Computed values

ClIn2N (Pmn21)
functional: LDA
theoretical bandgap: 1.02 eV

ordered ZnS0.6Se0.4(100) (C2), 13.0 Å film
functional: PBEsol
average nearest-neighbor distance: 2.289 angstrom
geometric slab thickness excluding atomic radii: 12.79 angstrom
minimum nearest-neighbour distance: 2.132 angstrom

As2Bi3GaIn4(100) (I-4m2), 4.6 Å film
functional: r2SCAN
theoretical bandgap: 0.23 eV

Nb3VC2N2 (P-6m2)
functional: PET-MAD-S 1.6 (machine-learned potential)
C44: 85.91 GPa
Poisson's ratio (Hill): 0.328
polycrystalline longitudinal elastic wave velocity v_l: 7.207 km s⁻¹
polycrystalline shear wave velocity: 3.645 km s⁻¹
Θ_D (elastic): 527.2 K

MgZn2O3 (Cmc21)
functional: HSE06@PBE
theoretical largest E_g near the Fermi energy: 3.457 eV
theoretical HOMO-LUMO energy gap ΔE_HL: 3.457 eV
observed: MgZn2O3 (alloy, P63mc): band gap 3.99 eV (film, optical transmission)

IrRuSi4(11-20) (R-3m), 7.7 Å film
functional: PBEsol
surface formation energy: 1.57 J/m²

zinc metagermanate (Cm)
functional: PBEsol
mean Zn–neighbor distance (4 nearest neighbors): 1.983 angstrom

CN2Ti3(100) (C2/m), 13.5 Å film
functional: LDA
remark: doubtful: it includes the strain energy of another functional's geometry
surface formation energy: 3.77 J/m²

ordered In0.5AlGa0.5O3 (Cm)
functional: PBE
D_calc: 4.924 g/cm3
average nearest-neighbor distance: 1.840 angstrom
a-axis lattice constant: 12.62 angstrom
b-axis length: 3.110 angstrom
c lattice constant: 5.885 angstrom
lattice parameter β (conventional cell): 102.4 degrees

ordered Sc0.25In0.25Ga0.5N (P2/m)
functional: SevenNet-0 (machine-learned potential)
volume: 11.2 A^3/atom

Ti2NbN3 (I4/mmm), (110) surface, 8.6 Å film
functional: LDA
WF: 3.15 eV

AuKS(100) (Cmcm), 12.5 Å film
functional: WC
conduction band minimum below the vacuum level: 2.46 eV

lead(IV) sulfide (I4/mcm)
functional: PBEsol
a-axis lattice constant: 6.070 angstrom
c lattice constant: 7.460 angstrom

W2Mo2SSe7 (P3m1), neutral S interstitial, 36-atom cell, from the pure elements
functional: PBE+D3(BJ)
E_f: 1.53 eV

AgNaO(110) (F-43m), 3.9 Å film
functional: PBEsol
IP: 4.80 eV

CdPtSb3 (I4mm), 2D slab, 1 layer
functional: r2SCAN
remark: doubtful: it includes the strain energy of another functional's geometry
formation energy: 0.11 eV/atom

monoclinic InGaO3 (C2/m), (100) surface, 19.1 Å film
functional: PBE
remark: doubtful: it includes the strain energy of another functional's geometry
surface formation energy: 0.35 J/m²

Si2GeSn (R3m), (11-20) surface, 6.2 Å film, hydrogen-capped
functional: PBE
surface formation energy with respect to the bulk and H2 molecules: 0.145 J/m²

Hg3S2Te(11-20) (P3m1), 4.4 Å film
functional: PBEsol
conduction band minimum below the vacuum level: 3.92 eV

Sr2AsH (P4/mmm), neutral H vacancy, 32-atom cell
functional: PBEsol
density of electronic states g(E) within roughly 0.4 eV on either side of the Fermi level: 0.138 states/eV per atom

diiron silicide (I4/mmm)
functional: r2SCAN+rVV10
density of electronic states g(E) within roughly 0.4 eV on either side of the Fermi level: 0.690 states/eV per atom
spin polarization near E_F: -24.64 %
largest on-site spin moment: 1.784 μ_B

C54-titanium disilicide(001), 6.4 Å film
functional: PBE+rVV10L
remark: doubtful: it includes the strain energy of another functional's geometry
surface formation energy: 2.19 J/m²

CdZnSSe (P3m1), (11-20) surface, 6.0 Å film
functional: PBEsol
average nearest-neighbor distance: 2.371 angstrom
geometric slab thickness excluding atomic radii: 4.628 angstrom
minimum nearest-neighbour distance: 2.261 angstrom

MnP-type chromium phosphide(100), 10.7 Å film
functional: PBE
remark: doubtful
WF: 4.88 eV